SCAN+rVV10 predicts that TiTe3 in P4/mmm (remark: doubtful) has an average band velocity magnitude at E_F of 8.364 10⁵ m/s.
GGA-PBEsol gives NbAlCo in P63/mmc (in the NbRuCo lattice) a θ_D from elastic constants of 444.8 K.
HSE predicts that rock-salt NbC in Fm-3m (+1.6% biaxial strain in the (110) plane, other dimensions held) has a density of states within about 0.2 eV of the Fermi energy of 0.303 states/eV per atom and an average band velocity magnitude at E_F of 9.874 10⁵ m/s.
rev-vdW-DF2 gives InSiTe3 in P-31m (shear strain of +4.5% between the [11-20] and [1-100] directions) (remark: doubtful: the gap is so narrow that the bands may be crossed or inverted) a calculated electronic band gap of 0.1 eV.
MS1 predicts that SrCa5Te6 in C2/m has a harmonic mean of the directional hole effective masses of 0.368 m_e.
r²SCAN predicts that Ni2Cu4SnSb7 in Pm has a volume of 20 Å3/atom.
SOGGA11 gives NaSeO2F in P21/m an average electron effective mass of 2.38 m_e.
BLYP+D3 gives GeGaPSe in P3m1 a formation enthalpy of -0.4 eV per atom.
SCAN gives delafossite AgAlO2 in R-3m a calculated electronic band gap of 1.8 eV. When AgAlO2 (R-3m) is measured, the optical gap is 3.6 eV (powder, diffuse reflectance).
PET-OMat-S (machine-learned potential) predicts that Cd4SnS2Se3 in R-3m has an arithmetic mean of the Voigt and Reuss shear moduli of 26.19 GPa, a Hill Young's modulus E_H of 68.54 GPa, a c11 of 92.92 GPa, a c12 of 41.85 GPa, a c13 of 43.05 GPa and a c33 of 94.61 GPa.
GGA-PBEsol gives Hf4C2AsSe in P-6m2 ((0001) plane strained biaxially by -2.25%) a calculated electronic band gap of 0.0 eV.
HSE gives LaBiO4 in C2/c a calculated lowest direct bandgap of 2.662 eV.